Within revTPSS, hexagonal CdSe(112̄0) (thickness t = 8.6 Å) (remark: doubtful: it includes the strain energy of another functional's geometry) is found to have a surface energy of 0.24 J/m².
Within LDA, tetragonal ScSi₂TaO₈ (space group I4̄m2, No. 119) is found to have an elastic constant C13 of 155.5 GPa, an elastic constant C33 of 507.0 GPa and an elastic constant C44 of 113.6 GPa.
The point defect V_S⁰ (site 3 of 3) in monoclinic Cd₂Zn₂S₃Se (space group Pm, No. 6) (32 atoms per supercell) was studied in HSE06@PBE, where its theoretical widest gap near the Fermi level equals 2.613 eV and its theoretical gap between filled and empty levels equals 2.613 eV.
The point defect Si_Ge in hexagonal-diamond Ge (sublattice concentration 1/36) was studied in PBEsol, where its substitution energy equals 0.08 eV.
When ZnSiN2 (Pna21) is measured, a = 5.246, b = 6.28, c = 5.022 Å (powder XRD, on the paper's own axes). orthorhombic ZnSiN₂ (space group Pna2₁, No. 33) was studied in PBE, where its lattice constant a equals 5.290 Å, its lattice constant b equals 6.312 Å, its lattice constant c equals 5.077 Å, its density equals 4.760 g/cm³, its mean distance to the nearest neighbour equals 1.831 Å and its shortest distance between two atoms equals 1.755 Å.
As measured, the (110) surface of GaSb (F-43m) has an ionisation energy of 4.76 eV (single crystal, (110) face, photoelectric threshold). zinc-blende GaSb(110) (space group F4̄3m, No. 216) (thickness t = 13.0 Å) was studied in LDA, where its ionization potential equals 4.60 eV.
A freestanding sheet of Sn₂SiGeSe₆S₂ was studied in HSE06@PBE, where its theoretical band gap equals 0.90 eV.
A sheet of HfS2 was studied in PBEsol, where its ionization potential equals 6.43 eV.
The point defect V_Sb⁰ in trigonal AlSb (space group P3m1, No. 156) (36-atom supercell at +1% equibiaxial strain parallel to (0001), Al-rich growth conditions) was studied in PBE+D3 (remark: doubtful: it includes the strain energy of another functional's geometry), where its defect formation energy equals 3.44 eV.
Within PET-OMAD-S (machine-learned potential), the (100) surface of Mg2ZnO3 (space group C2/m) (19.2 Å film) is found to have a surface energy of 0.83 J/m².
Within LDA, the point defect O_F in tetragonal Na₃PaF₈ (space group I4/mmm, No. 139) (dopant: O, 12.5%) is found to have a net spin moment of the cell of 1 μB and a largest spin moment on one atom of 0.657 μB.
Within r2SCAN, a freestanding sheet of rhombohedral SnBiSbTe₄ (space group R3m, No. 160) (1 monolayer) (remark: doubtful) is found to have an ionization potential of 5.14 eV.
Within PBEsol, the point defect Si_N (site 5 of 6) in trigonal GaAl₅N₆ (space group P3m1, No. 156) (sublattice concentration 1/24) is found to have a substitution energy of 6.56 eV.
Within rev-vdW-DF2, C15 ScFe₂ is found to have a density of states within about 0.4 eV of the Fermi level of 0.868 states/eV per atom, a spin polarisation near the Fermi level of -0.03 % and a largest spin moment on one atom of 1.514 μB.
When AlAs (F-43m) is measured, the volume is 22.67 Å³/atom (diffraction). Within PBE, cubic AlAs is found to have a volume of 23.6 Å³ per atom.
cubic Ba₂ZrTiO₆ (space group Fm3̄m, No. 225) was studied in PBEsol, where its energy of formation equals -3.30 eV per atom.
Within PBEsol, FeSi-type OsSi(001) (thickness t = 4.7 Å) is found to have a work function of 5.05 eV.
Within optB88-vdW, the point defect V_Sb⁰ in trigonal Ge₂InSbTe₅ (space group P3m1, No. 156) (36 atoms per supercell) (remark: doubtful) is found to have a density of states within about 0.4 eV of the Fermi level of 0.315 states/eV per atom.
Within PBE, a neutral P vacancy (site 1 of 3) in In2Al3P5 (space group Cm) (30-atom cell, from the pure elements) (remark: doubtful: it includes the strain energy of another functional's geometry) is found to have a defect formation energy of 3.56 eV.
Within SevenNet-0 (machine-learned potential), hexagonal Ag₂BC (space group P6̄m2, No. 187) (remark: doubtful: the cell and its end members may not have kept one structure) is found to have an energy of mixing from AgB and AgC in the P63/mmc structure of -65.34 meV/atom.
Within r2SCAN, the point defect V_S⁰ (site 1 of 2) in orthorhombic LiHS (space group Pmc2₁, No. 26) (24 atoms per supercell) is found to have a mean outward shift of the defect site's first shell of neighbours of -1.454 Å and a largest shift of a host atom of 1.459 Å.
Measurements on LaCrGe3 (P63/mmc) find a = 6.169, c = 5.752 Å (hexagonal perovskite, 5 K, neutron powder diffraction). LaCrGe3 (space group P63/mmc) was studied in PBEsol, where its lattice constant a equals 6.129 Å, its lattice constant c equals 5.657 Å, its density equals 7.378 g/cm³, its mean distance to the nearest neighbour equals 2.594 Å and its mean distance from Cr to its 6 nearest neighbours equals 2.474 Å.
Within PBE+D3(BJ), a freestanding sheet of monoclinic WVS₄ (space group C2/m, No. 12) (2 monolayers) is found to have a work function of 5.88 eV.
Within PBE, rhombohedral ordered Cs₀.₅Rb₀.₅F(112̄0) (space group R3̄m, No. 166) (thickness t = 4.2 Å) is found to have a surface energy of 0.21 J/m².
Within PBE, zinc-blende Si₀.₅Ge₀.₅ is found to have a density of 3.817 g/cm³, a mean distance to the nearest neighbour of 2.423 Å, a mean distance from Si to its 4 nearest neighbours of 2.423 Å and a mean distance from Ge to its 4 nearest neighbours of 2.423 Å.
A neutral Cl vacancy in KO3Cl phase II (space group R3m) (45-atom cell, from the pure elements) was studied in r2SCAN, where its defect formation energy equals 1.55 eV.
Within PBEsol, tetragonal CaF₂ (space group I4/mmm, No. 139) (with +1.5% equibiaxial strain applied parallel to (001)) is found to have a lattice constant a of 3.895 Å and a lattice constant c of 5.381 Å.
Within SevenNet-0 (machine-learned potential), Al2InGa3Sb6 (space group C2) is found to have a highest zone-centre vibration of the computed cell of 202.3 cm⁻¹ and an energy of mixing from InGaSb2 and AlGaSb2 in the C222 structure of -2.930 meV/atom.
Within PBE, rhombohedral ordered InP₀.₅Sb₀.₅(112̄0) (space group R3̄m, No. 166) (thickness t = 8.0 Å) is found to have a mean distance to the nearest neighbour of 2.749 Å, a distance between the film's outermost nuclei of 6.312 Å and a shortest distance between two atoms of 2.569 Å.
Within PET-OMat-S (machine-learned potential), monoclinic CsGeBrCl₂ (space group Cm, No. 8) is found to have a shear modulus (Hill average) of 5.13 GPa, a Young's modulus (Hill average) of 12.84 GPa, a highest zone-centre vibration of the computed cell of 238.1 cm⁻¹, an energy of mixing from CsGeCl3 and CsGeBr3 in the R3m structure of 1.119 meV/atom, a Poisson's ratio (Hill average) of 0.252 and a longitudinal speed of sound in a polycrystal of 2.162 km/s.
Within PBEsol, monoclinic SnGe₂O₆(001) (space group C2/c, No. 15) (thickness t = 8.0 Å) is found to have an electron affinity of 6.00 eV.
BeZn3S4 (space group P-43m) was studied in PBE+U, where its volume equals 18.7 Å³ per atom.